formula; symmetry; case; theory; remark; result; experiment
Ho2Ir3Ga9; Cmcm; -; r²SCAN; -; "density 11.11 g/cm³; signed distance to the hull of all other phases (positive above) -62 meV atom⁻¹; electronic DOS g(EF) 0.25 per eV per atom"; -
Sc4C3; I-43d, No. 220; start: r²SCAN; GW (G0W0@r2SCAN); -; theoretical band gap Eg 1.04 eV; -
Li4Mn3Ti5O16; Cm, No. 8; -; r2SCAN+U; -; bulk modulus 136 GPa; -
Ni7B3; P63mc, No. 186; Cl_i center; r²SCAN; with the framework broken; binding energy for single-Cl insertion -3.95 eV; -
smirnite (Bi2O2(TeO3)); -; -; HSE06; -; theoretical Eg (direct) 3.36 eV; band gap = 3.21 eV
langasite-type La3Ga5HfO14; -; Cu_i center; r2SCAN, against HSE06's band edges; -; "donor ionization energy 1.16 eV; distance of the deepest charge transition level from the closer band edge 2.08 eV; acceptor energy level EA measured from the top of the valence band 4.42 eV"; -
Sc2In4O9; P-3c1, No. 165; Al_i center; the study of a defect (r2SCAN, against HSE06's band edges); -; "E_form (mid-gap Fermi level, growth conditions favoring the defect) -0.44 eV; interstitial formation energy at mid-gap (elemental reference) -4.12 eV"; -
YMg8Cu4; I4/mmm, No. 139; -; r²SCAN; -; "density 3.74 g/cm³; signed distance to the hull of all other phases (positive above) 38 meV atom⁻¹; cohesive energy Ec 2.65 eV atom⁻¹; electronic DOS g(EF) 0.50 per eV per atom"; -
Mn11Ge8; Pnma, No. 62; (001) slab; r²SCAN; -; Cl adsorption energy (r2SCAN) -1.96 eV; -
spinel tricobalt tetraselenide; Fd-3m, No. 227; (211) slab; r²SCAN; -; surface formation energy 0.79 J m⁻²; -
Zr3WN6; Ia-3, No. 206; (110) slab; r²SCAN; -; surface formation energy 1.46 J m⁻²; -
ScNi5; P6/mmm; (11-20) surface; r²SCAN; -; WF 4.37 eV; -
CaCu2O3; Pmmn, No. 59; -; r²SCAN; -; enthalpy of formation -1.57 eV atom⁻¹; -
Mn3GaVSe8; R3m, No. 160; -; r2SCAN, by a search for non-collinear orders; -; net magnetic moment (non-collinear calculation) 12.98 μB per formula unit; -
Ta4MoC4; I4/m, No. 87; -; r²SCAN; -; "shear elastic modulus 195 GPa; E 479 GPa"; -
Tl3PO4; P63; -; HSE06; -; atomic volume 21.8 Å^3/atom; -
BaMg2O3; Cmc21, No. 36; spin polarisation off; r²SCAN; -; "density 4.29 g/cm³; cohesive energy Ec 5.14 eV atom⁻¹"; -
CuCdGaS3; Cc, No. 9; -; a search for surface states (r2SCAN+rVV10); may differ on a face or cut of like energy; "theoretical portion of the bandgap spanned by surface states 0.00 eV; theoretical band gap narrowing due to occupied surface states 0.00 eV; theoretical extent of unoccupied surface states into the band gap 0.00 eV"; -
MgGa2O4 (magnesium gallium oxide); P21/c, No. 14; -; r²SCAN; -; "shear elastic modulus 33 GPa; E 90 GPa"; -
CuAlTeS; Cc; -; r2SCAN with spin-orbit coupling; -; "r²SCAN spin-splitting energy ΔE at the CBM 0.000 meV; r2SCAN k-linear spin-splitting coefficient at the CBM 0.05 eV Å; Rashba character of the spin texture around the conduction band minimum in r²SCAN 0.00 %; valley splitting Δv of the valence band edge at the r²SCAN level 0.000 meV"; -
Sn3S4; R-3m; (0001) surface; r2SCAN+rVV10; -; surface formation energy 0.16 J m⁻²; -
NaCd4As3; R-3m; -; r²SCAN; -; theoretical band gap Eg 0.00 eV; -
GaBi2Te; P4/mmm, No. 123; -; r2SCAN+rVV10; -; "density 8.42 g/cm³; signed distance to the hull of all other phases (positive above) 208 meV atom⁻¹; cohesive energy Ec 2.66 eV atom⁻¹; electronic DOS g(EF) 0.59 per eV per atom"; -
Mg7Pt2Au2; I4/mmm, No. 139; -; r²SCAN; -; "shear elastic modulus 33 GPa; E 87 GPa"; -